Computed values

| crystal | symmetry | case | theory | remark | result | experiment |
|---|---|---|---|---|---|---|
| P$_2$Se$_5$ (phosphorus pentaselenide) | Fdd2, #43 | - | PBEsol | without LO-TO splitting | highest zone-center phonon 380 cm-1 | - |
| RbK2TeH | P4/mmm | - | HSE06 | - | volume 32.6 Å³/atom | - |
| Cr2PtAu5 | I4/mmm | - | PBEsol | - | bulk modulus 174 GPa | - |
| ordered AlAs$_{0.4}$Sb$_{0.6}$ | Imm2, #44 | - | LDA | - | hole mass (harmonic mean over directions) 0.300 m_e | - |
| AgSbF$_6$ (silver hexafluoroantimonate) | R$\bar{3}$, #148 | - | PBEsol | doubtful | lowest optical phonon at the zone centre (negative if imaginary) 50.60 cm⁻¹ | - |
| RhPt | I41/amd | - | HISS | - | volume 14.2 Å³/atom | - |
| WPtS3Se | P3m1 | - | LDA | doubtful: it includes the strain energy of another functional's geometry | formation energy -0.48 eV/atom | - |
| PdF$_3$ (palladium trifluoride) | R$\bar{3}$c, #167 | - | r2SCAN | - | lattice constant a 5.095 Å; lattice constant c 14.15 Å; density 5.120 g/cm³; mean distance to the nearest neighbour 2.007 Å; shortest distance from Pd to its first shell of neighbours 2.007 Å; longest distance from Pd to its first shell of neighbours 2.007 Å | a = 5.009, c = 14.118 Å (PdF3 type) |
| cristobalite-type aluminium phosphate | I$\bar{4}$, #82 | - | N12-SX | - | theoretical band gap 7.71 eV | AlPO4 (phase not stated): optical gap = 8.1 eV |
| ZnAl2O4 spinel | Fd-3m | -1% biaxial strain in the (001) plane | PBEsol | without LO-TO splitting | highest zone-center phonon 763 cm-1 | unstrained ZnAl2O4 (Fd-3m): highest zone-centre phonon = 758 cm⁻¹ (single crystal, Raman) |
| HgBe$_3$STe$_3$ | Amm2, #38 | - | vdW-DF2 | - | theoretical band gap 0.46 eV | - |
| ordered Mg$_{0.25}$Cd$_{0.25}$Hg$_{0.5}$Se | I$\bar{4}$2m, #121 | ε = +1.6% along [100], all other strain components zero | PET-OMAD-S+D3(BJ) (machine-learned potential) | without LO-TO splitting | highest zone-center phonon 281 cm-1 | - |
| Ti$_2$TaAu | Ama2, #40 | - | HSE06 | doubtful: it includes the strain energy of another functional's geometry | formation energy -0.28 eV/atom | - |
| Ca$_2$Cu$_3$Si | R$\bar{3}$m, #166 | - | r2SCAN | - | resistivity from phonons at 300 K (in the basal plane) 27.19 μΩ cm; resistivity from phonons at 300 K (along c) 18.32 μΩ cm; electron-phonon coupling constant λ 0.457; electrons' mean free path at 300 K 6.289 nm | - |
| WVC2 | Pmm2 | - | LDA | - | density of states within about 0.2 eV of the Fermi level 0.719 states/eV per atom; mean Fermi velocity 3.109 10⁵ m/s | - |
| Ba$_5$Au$_2$O$_8$ | I4/mmm, #139 | - | PBEsol | - | hole mass (harmonic mean over directions) 1.702 m_e; shear modulus (Hill average) 34.76 GPa; Young's modulus (Hill average) 92.42 GPa; elastic constant C11 132.2 GPa; elastic constant C12 104.5 GPa | - |
| ZrMoNbN$_3$ | P3m1, #156 | - | r2SCAN | - | density of states within about 0.2 eV of the Fermi level 0.504 states/eV per atom | - |
| TiV$_2$ | Cmmm, #65 | - | PET-OMat-S (machine-learned potential) | without LO-TO splitting | highest zone-center phonon 258 cm-1 | - |
| GeO2 | Pna21 | -1% uniaxial strain along [100] | LDA | - | theoretical smallest direct gap 4.012 eV | unstrained GeO2 (rutile, P42/mnm): band gap = 4.68 eV (10 K, optical absorption) |
| Nb$_5$Ni | P4/mmm, #123 | - | r2SCAN | - | volume 16.8 Å³/atom | Nb5Ni (Fd-3m): volume = 16.44 Å³/atom (diffraction) |
| C15 NbCo$_2$ | Fd$\bar{3}$m, #227 | (001)-plane biaxial strain: +3% | SCAN | - | density of states within about 0.2 eV of the Fermi level 1.556 states/eV per atom | - |
| Nb$_2$Pd$_3$ | Immm, #71 | +1.5% [010] uniaxial strain | PBEsol | - | density of states within about 0.2 eV of the Fermi level 0.711 states/eV per atom; energy relative to the unstrained cell 1.959 meV/atom; uniaxial stress, positive in tension 2.648 GPa | - |
| Mg2CuAlSe4 | I-42m | - | PBEsol+D3 | - | electron effective mass 0.15 m_e | - |
| BaIr$_2$As$_2$ | I4/mmm, #139 | - | PBEsol | - | lowest optical phonon at the zone centre (negative if imaginary) 78.97 cm⁻¹ | - |
| ZrRh | Cmcm, #63 | - | PBEsol | - | theoretical band gap 0.00 eV | ZrRh (phase not stated): band gap = 0 eV (a metal, no gap) |
| NaRb$_2$TeF | P4/mmm, #123 | - | PBEsol+D3(BJ) | - | volume 27.5 Å³/atom | - |
| α-Al$_4$SiC$_4$ | - | +2.25% [11$\bar{2}$0] uniaxial strain | PBEsol | - | static dielectric constant 16.2 | - |
| CdSiF$_6$ | R$\bar{3}$, #148 | - | DD-RSH-CAM | - | theoretical band gap 12.23 eV | - |
| SrSiN2 | I-42d | - | LDA | doubtful: it includes the strain energy of another functional's geometry | formation energy -1.51 eV/atom | - |
| CrN | P63mc | - | PBEsol+DMFT | - | largest lasting moment of a d shell in the paramagnet 0.295 μB; largest instantaneous moment of a d shell 1.869 μB; mass enhancement of the quasiparticles 1.411 | - |
| ZnAlBO$_4$ | I$\bar{4}$, #82 | (001)-plane biaxial strain: +1.6% | LDA | - | volume 10.0 Å³/atom | - |
| CsSnFBr$_2$ | P2$_1$/m, #11 | at 3 GPa | HSE03+SOC | without LO-TO splitting | highest zone-center phonon 446 cm-1 | - |